First-principles data

* MnAuLi (I4mm), with the lattice vectors of MnAuAg: PBEsol+DMFT largest lasting magnetic moment of any d shell in the paramagnetic regime 3.853 μ_B, largest instantaneous d-shell magnetic moment 3.919 μ_B
* Ni2Cu (P-3m1), +0.75% biaxial strain parallel to (0001): PET-OMat-S (machine-learned potential) average volume per atom 11.2 Å³ per atom
* In4NPBi2 (P3m1): PBEsol formation energy from the elements 0.17 eV per atom
* V2Ir3Zn (P4/mmm): r²SCAN calculated E_g 0.00 eV
* SmCsSe2 (R-3m): AM05+U electronic DOS in a window of about ±0.2 eV centered on the Fermi energy 1.260 states/eV per atom, avg. Fermi velocity v_F 1.456 10⁵ m/s, spin polarization ratio near the Fermi energy 63.45 %, largest local magnetic moment (spin contribution) 5.374 μ_B
* Y3P2 (R-3m): HSE06 calculated E_g 0.00 eV
* Sr2LaRuO6 (P-1): r²SCAN average volume per atom 14.8 Å³ per atom
* CdLa2MnO6 (R-3): HSE06 average volume per atom 12.9 Å³ per atom
* α-TiCl3 (R-3), on the lattice of CrCl3: rev-vdW-DF2 electronic DOS in a window of about ±0.2 eV centered on the Fermi energy 0.677 states/eV per atom, spin polarization ratio near the Fermi energy 99.87 %, largest local magnetic moment (spin contribution) 0.833 μ_B
* Mo5Ru3Ni2 (Cm): r²SCAN electronic DOS in a window of about ±0.2 eV centered on the Fermi energy 0.899 states/eV per atom
* TaIr3Al2 (P4/mmm), at a pressure of 5 GPa: mBEEF electronic DOS in a window of about ±0.2 eV centered on the Fermi energy 0.248 states/eV per atom
* Pb4S2SeTe (R-3m), R-3m chemical order, 40% hetero-pairs: SevenNet-0 (machine-learned potential) average volume per atom 29.9 Å³ per atom
* CTe2 (Cmce), at a pressure of 4 GPa: rVV10 electronic DOS in a window of about ±0.2 eV centered on the Fermi energy 0.176 states/eV per atom, arithmetic mean of the Voigt and Reuss shear moduli 12.75 GPa, Young's modulus (Voigt–Reuss–Hill average) 32.61 GPa
* In3AlP2Sb2 (Cm): HSE06 (remark: doubtful: it includes the strain energy of another functional's geometry) E − E(Fmm2 ordering) -24.15 meV/atom
* MgPd4Zn4 (I4/mmm): r²SCAN electronic DOS in a window of about ±0.2 eV centered on the Fermi energy 0.376 states/eV per atom
* Cd2Pb2Sb3P (C2): TM electronic DOS in a window of about ±0.2 eV centered on the Fermi energy 0.084 states/eV per atom
* Cd3ZnS3Te (P3m1), at 2 GPa: HSE06 calculated minimum direct energy gap 0.655 eV
* Hf4AlCN4 (I4mm): MACE-MPA-0 (machine-learned potential) average volume per atom 11.4 Å³ per atom
* Y2Se3 (P-3m1), shear strain of +0.75% between the [1-100] and [0001] directions: QSGW calculated E_g 2.21 eV
* HfPd9Sn2 (P4/mmm): PBEsol+DMFT largest lasting magnetic moment of any d shell in the paramagnetic regime 0.006 μ_B, largest instantaneous d-shell magnetic moment 0.660 μ_B, ratio of the quasiparticle effective mass to the band mass 1.009
* ZnIn2S2TeSe (P1): SevenNet-l3i5 (machine-learned potential) minimum optical phonon frequency ω_min at the Γ point (imaginary modes negative) 60.85 1/cm
* NiAuAgIn (I-4m2), at a pressure of 6 GPa: LDA average volume per atom 15.0 Å³ per atom
* Ba2GaO4 (I4/mmm): SevenNet-l3i5 (machine-learned potential) minimum optical phonon frequency ω_min at the Γ point (imaginary modes negative) 85.87 1/cm
* VPd3 (Fmmm), +1% biaxial strain parallel to (001): MEAM (force field) average volume per atom 14.6 Å³ per atom [lab value: unstrained VPd3 (I4/mmm): volume = 14.34 Å³/atom (diffraction)]